Calculated properties

Q: What does DFT (PBE) give for the point defect V<sub>Ni</sub><sup>0</sup> in Ni<sub>2</sub>In<sub>3</sub> (space group P-3m1, #164) (30-atom supercell, Ni-rich conditions) (remark: doubtful: it includes the strain energy of another functional's geometry)?
A: The ΔE<sub>f</sub> is 0.37 eV.

Q: What does SevenNet-0 (machine-learned potential) give for CaAl<sub>2</sub>SnO<sub>6</sub> (space group R-3, #148)?
A: The bulk modulus B is 114 GPa.

Task: estimate the DFT (PBE) result for a film, in (010) orientation, of InGaAlAs<sub>3</sub> (approximately 10 Å in thickness, {100}-oriented in the parent tetragonal frame, phosphorus in place of the outermost arsenic).
Answer: CBM depth below vacuum 4.28 eV

Task: estimate the PET-OMAD-S (machine-learned potential) result for the (100) surface of HfPtGe2 (space group Pmn21) (5.8 Å film).
Answer: E<sub>surf</sub> 1.46 J/m^2

Q: What does r2SCAN+rVV10 give for the O3-type NaCrS<sub>2</sub> (11-20) surface (space group R-3m, #166) (t<sub>film</sub> = 7.1 Å)?
A: The CBM depth below vacuum is 4.02 eV.

Q: What does PW91 give for the (100) surface of HfO2 (space group Pca21) (5.3 Å film)?
A: The computed electronic band gap is 4.09 eV.
Measurements on bulk HfO2 (monoclinic, P21/c) find a band gap of 5.7 eV.

Task: estimate the DFT (r2SCAN) result for the point defect V<sub>Ge</sub><sup>0</sup> (site 1 of 3) in Sn<sub>2</sub>Ge<sub>3</sub>Si<sub>7</sub> (space group P3m1, #156) (calculated in a cell of 36 atoms).
Answer: average outward breathing displacement of the defect's nearest neighbours -0.261 Å and largest host-atom relaxation distance 0.604 Å

Q: What does DFT (LDA) give for ordered Zr<sub>0.25</sub>Ti<sub>0.75</sub>Si (space group Pm, #6)?
A: The DOS within ~0.4 eV of E<sub>F</sub> is 0.381 states/eV per atom.

Task: estimate the DFT (PBEsol) result for the (100) surface of Si2CGe (space group Pmn21) (8.5 Å film).
Answer: mean NN distance 1.991 Å, slab thickness between the outermost nuclei 8.091 Å and minimum distance between any two atoms 1.800 Å

Q: What does DFT (r2SCAN) give for the LaYO<sub>3</sub> (0 0 1) surface (space group C2/m, #12) (t<sub>film</sub> = 17.2 Å)?
A: The computed electronic band gap is 4.03 eV.

Task: estimate the DFT (r2SCAN) result for KLaTiO<sub>4</sub> (space group P4/nmm, #129).
Answer: atomic volume 14.2 Å3/atom
Measurements on KLaTiO4 (P4/nmm) find a volume of 14.20 Å³/atom (298 K, diffraction).

Q: What does DFT (PBE) give for the point defect V<sub>N</sub><sup>0</sup> (next to 3 Ge) in ordered Ge<sub>2.5</sub>Si<sub>0.5</sub>N<sub>4</sub> (space group I-4, #82) (calculated in a cell of 28 atoms)?
A: The average outward breathing displacement of the defect's nearest neighbours is -0.104 Å and the largest host-atom relaxation distance is 0.190 Å.

Task: estimate the DFT (PBE) result for the point defect V<sub>Ga</sub><sup>0</sup> (site 2 of 2) in CaGa<sub>4</sub>O<sub>7</sub> (space group C2/c, #15) (vs. pure elements, 24 atoms/cell).
Answer: ΔE<sub>f</sub> 9.41 eV

Task: estimate the DFT (LDA) result for the chalcopyrite MgSnAs<sub>2</sub> (1 1 0) surface (t<sub>film</sub> = 8.6 Å).
Answer: CBM depth below vacuum 4.41 eV

Task: estimate the WC result for the ordered Hf<sub>0.5</sub>Ti<sub>0.5</sub>O<sub>2</sub> (0 0 1) surface (space group P2<sub>1</sub>/c, #14) (t<sub>film</sub> = 10.4 Å) (remark: doubtful: it includes the strain energy of another functional's geometry).
Answer: E<sub>surf</sub> 1.31 J/m^2

Q: What does DFT (PBEsol) give for the (11-20) surface of TiMoAlC (space group P-3m1) (6.0 Å film)?
A: The mean NN distance is 2.189 Å, the slab thickness between the outermost nuclei is 4.771 Å and the minimum distance between any two atoms is 1.982 Å.